Simulation summary

rhombohedral GeSi4 (space group R-3m, No. 166) | PBEsol | unit cell dimension a 3.872 Å | unit-cell parameter c 47.39 Å | crystal density 2.994 g cm⁻³ | mean nearest-neighbour distance 2.359 Å
trigonal PbZnSe2 (space group P3m1, No. 156) | rVV10 | unit cell dimension a 4.137 Å | unit-cell parameter c 8.279 Å | crystal density 5.825 g cm⁻³ | mean nearest-neighbour distance 2.614 Å
monoclinic FeCo2 (space group C2/m, No. 12), +1.5% [001] uniaxial strain | PBEsol | unit cell dimension a 10.72 Å | b-axis length 2.474 Å | unit-cell parameter c 5.000 Å | crystal density 8.959 g cm⁻³ | mean nearest-neighbour distance 2.444 Å | min. Co–1NN distance 2.433 Å
tetragonal Mg7V (space group I4/mmm, No. 139), under biaxial strain of -1.2% in the (110) plane | PBE | unit cell dimension a 6.294 Å | unit-cell parameter c 8.609 Å | crystal density 2.154 g cm⁻³ | mean nearest-neighbour distance 3.073 Å | min. Mg–1NN distance 3.073 Å | largest Mg–ligand distance in the first coordination shell 3.147 Å
pyrite-type CdSe2 (space group Pa-3) | PBEsol | unit cell dimension a 6.612 Å | crystal density 6.211 g cm⁻³ | mean nearest-neighbour distance 2.518 Å | min. Se–1NN distance 2.380 Å | largest Se–ligand distance in the first coordination shell 2.380 Å [expt.: a = 6.615 Å]
HfZrS4 (space group P-3m1), -3% uniaxial strain along [1-100] | PBE+D3(BJ) | unit cell dimension a 3.540 Å | unit-cell parameter c 23.03 Å | crystal density 5.190 g cm⁻³ | mean nearest-neighbour distance 2.522 Å | min. Zr–1NN distance 2.530 Å | largest Zr–ligand distance in the first coordination shell 2.552 Å
monoclinic W2Se3S (space group Cm, No. 8), under biaxial strain of +1.5% in the (100) plane | PBE+D3(BJ) | unit cell dimension a 12.67 Å | b-axis length 3.302 Å | unit-cell parameter c 5.714 Å | crystal density 8.942 g cm⁻³ | mean nearest-neighbour distance 2.479 Å | min. Se–1NN distance 2.538 Å
diamond (C) | r2SCAN | unit cell dimension a 3.563 Å | crystal density 3.527 g cm⁻³ | mean nearest-neighbour distance 1.543 Å | min. C–1NN distance 1.543 Å | largest C–ligand distance in the first coordination shell 1.543 Å [expt.: a = 3.567 Å (diamond, 298 K, recovered after high-pressure laser heating, powder XRD), density 3.515 g/cm³ (diamond, 293 K)]